Simulation summary

Zn4SSe3 in P3m1, (11-20) face, slab thickness = 7.9 Å by r2SCAN meta-GGA => electron affinity 3.40 eV
Zn3SSe2 in Cm, neutral Se vacancy (site 4 of 4), 36-atom cell, from the pure elements by optB86b-vdW (remark: doubtful: it includes the strain energy of another functional's geometry) => formation energy 3.27 eV
14H-lead iodide, two-dimensional (2D) nanosheet, N = 4 layers by HSE06 hybrid DFT => computed smallest direct gap 3.012 eV; vs experimental value: PbI2 (R-3m): band gap 2.8 eV (film, 2 layers, scanning tunnelling spectroscopy)
SrPtGa in P-6m2 by HSE06 hybrid DFT => density of states within about 0.2 eV of the Fermi level 0.469 states/eV per atom, mean Fermi velocity 7.512 10⁵ m/s
Cs2IrBr5 in P4/mmm by PET-OMat-S (machine-learned potential) => volume 40.2 Å³ per atom
BaPdSn3, thin film exposing the (100) face, thickness of about 10 Å, with substitution of the outermost Pd by Pt by HISS+SOC (remark: doubtful) => density of states within about 0.2 eV of the Fermi level 0.353 states/eV per atom
NaMgSb in P4/nmm by r2SCAN meta-GGA => lattice constant a 4.642 Å, lattice constant c 7.637 Å; vs experimental value: a = 4.653, c = 7.64 Å (diffraction)
rock-salt hafnium carbide, Sb(Hf), substituted fraction x = 1/16 by DFT (PBEsol) => density of states within about 0.4 eV of the Fermi level 0.174 states/eV per atom
Au2Cu8Ge in C2/m, (110) surface, 9.6 Å film by HISS => density of states within about 0.2 eV of the Fermi level 0.261 states/eV per atom
Li2ThAs2 in P-3m1, Te(As), substituted fraction x = 1/18 by SevenNet-l3i5 (machine-learned potential) => substitution energy -0.26 eV
AgCo4MnTe5Se3 in Cm by r2SCAN meta-GGA => magnetic moment 0.29 μB per atom
Zr2Co12P7 in P-6, Se(P) (site 1 of 3), substituted fraction x = 1/14 by DFT (PBEsol) => density of states within about 0.4 eV of the Fermi level 0.766 states/eV per atom, net spin moment of the cell 7.31 μB, largest spin moment on one atom 0.520 μB
Ba2Pd2LiAgZn2 in Pm by HSE06 hybrid DFT => computed band gap 0.00 eV
NaH3PNO3 in P6_3 by HISS => computed widest gap near the Fermi level 8.077 eV, computed gap between filled and empty levels 8.077 eV
Cd2HgO3 in Cm by r2SCAN meta-GGA => lattice constant a 6.263 Å, lattice constant b 10.88 Å, lattice constant c 3.618 Å
YHOSe in P2_1/m, (100) face, slab thickness = 10.3 Å by HSE06 hybrid DFT => computed smallest direct gap 3.598 eV